DFT results

## SnSi5C6 (R3), +1.6% equibiaxial strain in (0001), other strain components zero
GFN1-xTB (tight binding) results
hole effective mass (harmonic mean over directions): 0.925 mₑ
energy relative to the unstrained structure: 8.745 meV atom⁻¹
mean in-plane stress (negative in compression): 7.301 GPa

## FeCoPdNi (Pmmm)
CHGNet 0.3.0 (machine-learned potential) results
V/N: 12 Å^3/atom

## indium monosulfide (C2/m), biaxial ε∥ = -0.5%, (001) plane
revPBE+D3(BJ) results
energy relative to the unstrained structure: 0.352 meV atom⁻¹
mean in-plane stress (negative in compression): -0.488 GPa

## MgCdZnO3 (P3m1), under uniaxial strain of +1.5% in the [0001] direction
PBE+D3 results
remark: without LO-TO splitting
highest optical phonon frequency at Γ: 583 cm-1

## AgGaO2 (P3m1)
MACE-MPA-0 (machine-learned potential) results
lowest zone-center optical phonon frequency (negative if imaginary): 13.70 cm-1

## cubic perovskite SrNbO3 (Pm-3m)
DFT (r2SCAN) results
V/N: 13 Å^3/atom
measured: SrNbO3 (Pnma): volume 13.07 Å³/atom (diffraction)

## AgHgIn6 (P-6m2)
revPBE results
D(E) averaged from about 0.2 eV below to about 0.2 eV above EF: 0.396 states/eV per atom

## PdAg2Cu3Sn2 (Pm), applied [010]–[001] shear of +3%
DFT-PBE results
D(E) averaged from about 0.2 eV below to about 0.2 eV above EF: 0.303 states/eV per atom
energy relative to the unstrained structure: 1.409 meV atom⁻¹
σ_shear: 0.915 GPa